Computed values

Sb4Se3Te3 (P-1), neutral Te vacancy (6-fold site), 30-atom cell, from the pure elements
functional: PET-MAD-S 1.6 (machine-learned potential)
remark: doubtful: it includes the strain energy of another functional's geometry
defect formation energy: 1.13 eV

Sb2Se2Te (R-3m), sheet, 1L
functional: WC+SOC
calculated band gap: 0.66 eV

In6As3SbP2 (P31m)
functional: AM05
remark: doubtful: it includes the strain energy of another functional's geometry
ΔEf: -0.19 eV per atom

defect pyrochlore silver antimonate, Sn_Sb, 1 out of 8
functional: SCAN
calculated largest gap near EF: 0.805 eV
calculated energy gap between occupied and unoccupied states: 0.000 eV
experiment: undoped AgSbO3 (Fd-3m): band gap = 2.3 eV (powder, spectroscopic ellipsometry)

K2SnTe3 (Cmce), (001) surface, t_film = 13.3 Å
functional: AM05
calculated band gap: 1.17 eV

ordered In0.5Ga0.5N (P3m1), neutral V_Ga, 36-atom simulation cell, with respect to the elemental phases
functional: DFT-PBE
defect formation energy: 6.49 eV

ZrMoN2 (P-6m2), W_Mo, W doping level: 25%
functional: DFT-PBEsol
mean density of states in a window of roughly ±0.4 eV centred on EF: 0.411 states/eV per atom

2H-aluminum phosphide, (11-20) surface, t_film = 9.7 Å
functional: PET-OMat-S (machine-learned potential)
E_surf: 0.80 J/m^2